In the lab, SiO2 (P41212) shows a volume of 14.27 Å³/atom (296 K, diffraction). According to SevenNet-0 (machine-learned potential), alpha-cristobalite SiO2 [P41212] has a volume of 15.4 Å³/atom.